Q: What does SCAN+rVV10 give for SnPt3S4Se4 (space group P3m1) (at 2 GPa)?
A: The volume is 19.9 Å³/atom.

Q: What does HISS+SOC give for In8P7Sb (space group P-4m2) (on the lattice of In8As7Sb)?
A: The calculated band gap is 0.87 eV.

Q: What does BEEF-vdW give for In6NP4As (space group P3m1, trigonal)?
A: The bulk modulus is 58 GPa.

Q: What does EAM (force field) give for MoPt3Ni (space group C2/c)?
A: The lowest optical phonon at the zone centre (negative if imaginary) is -43.58 cm⁻¹.

Task: estimate the HSE06 result for Ti2NbVO8 (space group P2/m, monoclinic) (+1.5% equibiaxial strain in (001)).
Answer: net magnetic moment 0.17 μB/atom

Task: estimate the r2SCAN result for Cs2TcFCl5 (space group I4mm, tetragonal).
Answer: volume 29.5 Å³/atom

Task: estimate the rVV10 result for Ni2Se (space group Cmcm) (+2% uniaxial strain along [001]).
Answer: density of states within about 0.2 eV of the Fermi level 1.216 states/eV per atom, energy relative to the unstrained cell 1.656 meV/atom and uniaxial stress, positive in tension 1.668 GPa

Task: estimate the r2SCAN result for Hf3Ga2 (space group P4/mbm, tetragonal).
Answer: volume 19.1 Å³/atom

In the lab, Bi2O2Se (I4/mmm) shows an electron mass of 0.14 m_e (body-centred tetragonal, single crystal, in the basal plane, 10 K, ARPES).
Task: estimate the PBEsol result for Bi2O2Se (space group I4/mmm, tetragonal).
Answer: mean electron effective mass 0.16 m_e

Q: What does r2SCAN+D3(BJ) give for CO2 (space group R-3c, rhombohedral)?
A: The formation energy is -1.40 eV/atom.

Q: What does mBEEF give for Fe2Au6Ni (space group C2/m, monoclinic)?
A: The calculated band gap is 0.00 eV.

Q: What does HSE06 give for Sc2S2Te (space group Immm, orthorhombic) (+3% equibiaxial strain in (001))?
A: The volume is 26.1 Å³/atom.

Q: What does PET-OMat-S (machine-learned potential) give for Mn2Pt3Zn (space group P-3m1, trigonal) (remark: not the ground state)?
A: The formation energy is -0.43 eV/atom.

Q: What does OFR2 give for Ag5Au2SnSb (space group Imm2, orthorhombic)?
A: The formation energy is 0.06 eV/atom.

Q: What does PET-MAD-S 1.6 (machine-learned potential) give for ZnAt2 (space group I-42d, tetragonal) (remark: doubtful: it relaxed to a cell whose proportions differ from the given one's by over 8%; without LO-TO splitting)?
A: The highest zone-center phonon frequency is 164 cm-1.

Q: What does PET-OMat-S (machine-learned potential) give for Sr4PdCuZn2 (space group P-62m)?
A: The bulk modulus is 30 GPa.

Task: estimate the rev-vdW-DF2 result for SnS (space group Imm2, orthorhombic) (-1% uniaxial strain parallel to [001]).
Answer: energy relative to the unstrained cell 0.480 meV/atom and uniaxial stress, positive in tension -0.604 GPa

Task: estimate the PBEsol result for TaW2Ru (space group Fm-3m, cubic) (lattice parameters set to TaW2Ag values) (remark: doubtful).
Answer: mean Fermi velocity 3.551 10⁵ m/s

Q: What does SOGGA give for SrGeBr6 (space group R-3m, rhombohedral)?
A: The elastic constant C44 is 5.56 GPa.

Task: estimate the r2SCAN result for GdAgOTe (space group P4/nmm) (remark: doubtful).
Answer: mean electron effective mass 1.16 m_e

Task: estimate the r2SCAN result for HfNiGa (space group P-62m, hexagonal) (+3% strain along the [0001] axis, no transverse cell relaxation).
Answer: density of states within about 0.2 eV of the Fermi level 0.364 states/eV per atom

Q: What does PBEsol give for C4H7I2NTe2 (space group Cc, monoclinic) (+3.6% uniaxial strain parallel to [001]) (remark: doubtful)?
A: The mean electron effective mass is 2.00 m_e.

Q: What does rSCAN give for YFeIn5 (space group P4/mmm, tetragonal) (remark: not the ground state)?
A: The density of states within about 0.2 eV of the Fermi level is 0.528 states/eV per atom, the spin polarisation near the Fermi level is -19.86 % and the largest spin moment on one atom is 2.356 μB.

Task: estimate the PBEsol result for SrCd4Ge3 (space group P4/mmm, tetragonal).
Answer: lowest optical phonon at the zone centre (negative if imaginary) 22.85 cm⁻¹

Task: estimate the vdW-DF result for pyrochlore Lu2V2O7 (AFM stacking of FM (001) layers).
Answer: calculated band gap 0.00 eV

Q: What does r2SCAN give for W2CoPd4Cu (space group P4/mmm, tetragonal)?
A: The density is 13.36 g/cm³, the mean distance to the nearest neighbour is 2.696 Å, the lattice constant a is 3.813 Å, the lattice constant c is 7.830 Å and the mean distance from the Pd site to its 12 nearest neighbours is 2.720 Å.

Task: estimate the HSE06 result for WCo3 (space group Pm-3n) (spins ferromagnetic) (remark: doubtful: it includes the strain energy of another functional's geometry).
Answer: formation energy 0.34 eV/atom

Q: What does PBEsol give for BaSr2Hg4 (space group Immm) (-4.5% biaxial strain in the (001) plane)?
A: The density of states within about 0.2 eV of the Fermi level is 0.668 states/eV per atom, the energy relative to the unstrained cell is 16.84 meV/atom and the mean in-plane stress, positive in tension is -1.988 GPa.

Q: What does PBE0-1/3 give for Ba4Au2BiP (space group Pmmm, orthorhombic)?
A: The calculated smallest direct gap is 1.569 eV.

Q: What does HSE06 give for SrCaNi2Al6 (space group Amm2, orthorhombic)?
A: The density of states within about 0.2 eV of the Fermi level is 0.364 states/eV per atom.

Q: What does r2SCAN give for CdHg3Zn4Se8 (space group P3m1, trigonal) (lattice parameters set to CdHg3Zn4S8 values)?
A: The mean distance to the nearest neighbour is 2.413 Å and the mean distance from the Se site to its 4 nearest neighbours is 2.454 Å.

Task: estimate the PBEsol result for Ni2PbGa2 (space group P63/mmc) (on the lattice of Pt2PbGa2).
Answer: elastic constant C33 61.26 GPa, elastic constant C44 36.98 GPa, Poisson's ratio (Hill average) 0.248, longitudinal speed of sound in a polycrystal 2.969 km/s, transverse speed of sound in a polycrystal 1.718 km/s and elastic Debye temperature 212.2 K